Computed values

r²SCAN run on pyrochlore Gd₂Ru₂O₇(211) finished: surface energy γ = 1.66 J/m^2
r²SCAN run on Ca₃GeN₃(0001) [R3̄] finished: surface energy γ = 1.01 J/m^2
r²SCAN+U run on CaMg₃₀VO₃₂ [P4/mmm] (remark: the magnetic order is undecided) finished: net magnetization = 0.05 Bohr magnetons per atom
r²SCAN run on Sc₃In₅(111) [Cmmm] finished: electron work function = 3.74 eV
r²SCAN+rVV10 run on MgCu2-type LaAl₂ finished: bulk modulus K = 71 GPa; vs measured: bulk modulus = 69 GPa
Slack's formula on r²SCAN+U's elastic constants run on CaV₃O₈ [P2₁/m] finished: lattice thermal conductivity estimated with the Slack equation at 300 K = 4.51 W m⁻¹ K⁻¹
Boltzmann equation in the hybrid HSE06, with Ga's mass set to 280 run on Tb₃GaTe₂ [Immm], temperature: 300, mass of: Ga, mass: 280.0 finished: average fractional linewidth Γ/ω at T = 300 K from the HSE06 phonon BTE with a fictitious mass for one atomic species = 0.74 %, off-diagonal share of the phonon thermal conductivity at 300 K in an HSE06 BTE calculation with the mass of one atomic species changed = 1.15 %, four-phonon scattering fraction for heat-carrying phonons at 300 K (BTE, HSE06, one element's mass changed) = 12.6 %, Λ50% of κL accumulation (300 K, BTE, HSE06, one element's mass changed) = 38.4 nm
DD-r²SCANH with spin-orbit coupling run on pyrite-type GeN2 [Pa-3] finished: theoretical VBM–CBM gap = 4.17 eV
r²SCAN run on 4H-ZnS [P63mc] finished: net magnetization = 0.00 Bohr magnetons per atom
HSE06 run on Sr₃Ge₂P₄ [P2₁/c] finished: theoretical VBM–CBM gap = 1.50 eV
r²SCAN+rVV10, harmonic run on Ba3Te2O9 [P63/mmc], element: O finished: single-axis r.m.s. atomic displacement √⟨u²⟩ of O at T = 298 K (r2SCAN meta-GGA) = 0.095 Å
r²SCAN+rVV10 run on tetradymite-type Hf₂PTe₂ finished: ρ = 8.64 g/cc, decomposition energy (negative if stable) = -7 meV atom⁻¹, cohesive energy per atom = 5.56 eV atom⁻¹, DOS at the Fermi level = 0.29 per eV per atom
HSEsol run on RbKSbF5 [Cmcm] finished: net magnetization = 0.00 Bohr magnetons per atom
anisotropic Eliashberg theory in r²SCAN run on Ba₂PdIn₃ [Cm] finished: superconducting transition temperature from anisotropic Eliashberg theory in r2SCAN, including any correction for spin-orbit coupling = 0.0 K
r²SCAN+rVV10 run on Bi₂WO₆ [Aea2] finished: volume per atom = 13.6 A^3/atom; vs measured: Bi2WO6 (Pca21): volume = 13.53 Å³/atom (296 K, diffraction)
r²SCAN+rVV10 run on Na₂PtSe₂ [Cmc2₁] finished: volume per atom = 21.9 A^3/atom
r²SCAN, from the optical spectrum run on Cu₂Cr₃TiSe₈ [R3̄m] finished: Drude plasma energy ħω_p = 2.04 eV
G₀W₀@r²SCAN run on CdAs₂ [I4₁22], start: r²SCAN finished: smallest direct quasiparticle gap from G0W0 on top of r2SCAN = 1.44 eV, minimum direct gap minus fundamental gap from G0W0 on top of r2SCAN = 0.60 eV
rev-vdW-DF2 run on LaCF [C2/m] finished: ρ = 5.74 g/cc, decomposition energy (negative if stable) = -8 meV atom⁻¹, DOS at the Fermi level = 0.31 per eV per atom
r²SCAN run on DyCo₃Si₂ [Imma] finished: minimum over directions of the phonon-limited resistivity ρ at 300 K (r2SCAN, with SOC correction if any) = 10.48 μΩ-cm
rev-vdW-DF2 run on LiBO₂ [I4̄2d] finished: ρ = 2.86 g/cc, decomposition energy (negative if stable) = -31 meV atom⁻¹; vs measured: LiBO2 (P21/c): density = 2.18 g/cm³
r²SCAN+rVV10 run on HgZnTeSe [R3m] finished: κ_lat along the a axis at 300 K from the phonon Boltzmann equation in r2SCAN = 1.66 W m⁻¹ K⁻¹, κph(300 K) parallel to b from the Peierls–Boltzmann equation at the r²SCAN level = 1.66 W m⁻¹ K⁻¹, lattice thermal conductivity along the c axis at 300 K (BTE, r2SCAN) = 0.91 W m⁻¹ K⁻¹, phonon mean free path at which the normalized cumulative κL reaches 0.5 (BTE with r2SCAN, T = 300 K) = 11.5 nm, direction-averaged phonon thermal conductivity of the isotopically pure crystal at 300 K from the Boltzmann transport equation with r2SCAN = 1.42 W m⁻¹ K⁻¹, r2SCAN BTE 4ph share of heat-carrying phonon scattering at T = 300 K = 37.2 %
r²SCAN run on Zr₄N₅(101) [C2/m] finished: surface energy γ = 1.41 J/m^2
TASK run on ZrAuIn [F4̄3m] finished: theoretical Eg^dir − Eg (TASK) = 0.29 eV